First-principles data

BaSrMgPd in R3m; r2SCAN+rVV10; V/N 37.9 Å^3/atom
cubic Ti6SnSb in Pm-3; r²SCAN; V/N 18.1 Å^3/atom
Ti5Mo4In in P4/mmm; r²SCAN; V/N 16.4 Å^3/atom
monoclinic KHg2RhF8 in P2/m; r²SCAN; V/N 14.3 Å^3/atom
NaTlIn2Br8 in R32; r2SCAN+rVV10; V/N 33.7 Å^3/atom
Mg3Rh4B2 in P2/m; r²SCAN; V/N 13.0 Å^3/atom
tetragonal Ta3NbW2 in P4/mmm; r²SCAN; V/N 17.2 Å^3/atom
trigonal RbCuCo2Br8 in P-3; r2SCAN+U+rVV10; V/N 27.7 Å^3/atom
monoclinic Fe2V4O13 in P21/c; r2SCAN+U; V/N 14.8 Å^3/atom [lab value: volume 14.66 Å³/atom (diffraction)]
orthorhombic TlGaSb2O8 in Cmmm; r²SCAN; V/N 11.9 Å^3/atom
hexagonal La3NiAlS7 in P63; r²SCAN; V/N 22.8 Å^3/atom
AcBi2O4At in P4/mmm; r²SCAN; V/N 20.8 Å^3/atom
Ba2Sr6RhIn in Fm-3m; r²SCAN; V/N 50.7 Å^3/atom
tetragonal La9ScSn2 in P4/mmm; r²SCAN; V/N 33.1 Å^3/atom
orthorhombic Hf2ZrCu4Si4 in Immm; r²SCAN; V/N 14.6 Å^3/atom
orthorhombic V3Rh3Pd2 in Immm; r²SCAN; V/N 13.8 Å^3/atom